## SiO2 (P212121)
HSE06@PBE results
calculated maximum gap around the Fermi energy: 7.410 eV
calculated E_gap (HOMO-LUMO): 7.410 eV
observed: SiO2 (phase not stated): band gap 9.0 eV (300 K)

## monoclinic Mg6CdHgF16 (C2/m, no. 12)
LDA results
remark: doubtful: it includes the strain energy of another functional's geometry
E_f: -3.3 eV per atom

## cubic Cu (Fm-3m, no. 225), (110)-oriented surface, t_film = 3.8 Å
LDA results
work function Φ: 4.7 eV
observed: work function 4.5 eV (single crystal, (110) face, angle-resolved photoemission)

## rhombohedral ordered Bi2Te1.5Se1.5 (R-3m, no. 166)
GFN1-xTB (tight binding) results
single-crystal elastic constant C44: 7.43 GPa
Hill-averaged Poisson ratio: 0.383

## ReO3-type WO3, neutral W monovacancy, supercell size: 32 atoms, chemical potential limit: W-rich
PBE results
remark: doubtful: it includes the strain energy of another functional's geometry
ΔE_f: 17.8 eV

## CdH2O2 (P-3m1), sheet, 4 layers
HSE06@PBE results
calculated E_g^dir: 3.510 eV

## RbLaS2 (R-3m), Se substituting for S, 1 in 14
r2SCAN results
calculated maximum gap around the Fermi energy: 2.957 eV
calculated E_gap (HOMO-LUMO): 2.957 eV
observed: RbLaS2 (R-3m): band gap 3.84 eV (doped, band edge in photoluminescence excitation)

## ZrN (P63/mmc)
PBE results
lattice parameter a: 3.194 angstrom
lattice parameter c: 5.495 angstrom
crystallographic density D_x: 7.199 g/cm3
average distance from each atom to its closest neighbor: 2.299 angstrom
separation of the closest pair of atoms: 2.299 angstrom
observed: ZrN (cubic, Fm-3m): density 7.3 g/cm³ (293 K)

## orthorhombic AgNO2 (Imm2, no. 44), sheet, 2L
PET-OMAD-S+D3(BJ) (machine-learned potential) results
cleavage energy: 0.5 J/m2

## hexagonal LiZnSb (P6_3mc, no. 186), (11-20)-oriented surface, t_film = 4.3 Å
LDA results
electron affinity: 3.5 eV

## monoclinic Al2In2GaAs5 (Pm, no. 6)
PBE results
remark: doubtful: it includes the strain energy of another functional's geometry
E_f: -0.3 eV per atom

## trigonal MgZn2Se3 (P3m1, no. 156), (11-20)-oriented surface, t_film = 4.1 Å
r2SCAN results
surface energy σ: 0.4 J/m2

## tetragonal Ce2O2Te (I4/mmm, no. 139)
PBE results
DOS spin polarization near E_F: 99.78 %
largest on-site spin moment: 0.871 μB

## TiTaSi2 (P-6m2), (010) surface, 5.8 Å film
vdW-DF-cx results
electronic DOS in a window of about ±0.2 eV centered on the Fermi energy: 0.759 states/eV per atom

## trigonal VSi2 (P3_112, no. 151), Zn substituting for Si, 1 in every 18 substituted
r2SCAN results
substitutional energy: 1.0 eV

## orthorhombic ordered Ga0.8Al0.2P (Imm2, no. 44)
PBE results
atomic volume: 21 Å3/atom